r²SCAN predicts that ScPd₂Sn₂ [Pmmn] has a volume of 20.3 Å³ per atom.

HSE06 predicts that MnV2O5 [Cmcm] has a volume of 11.3 Å³ per atom.

Experiment gives Fe3Pt (Pm-3m) a volume of 14.49 Å³/atom (diffraction). r²SCAN predicts that L12-ordered Fe₃Pt has a volume of 13.1 Å³ per atom.

r²SCAN predicts that NbAu [P4/nmm] has a volume of 17.8 Å³ per atom.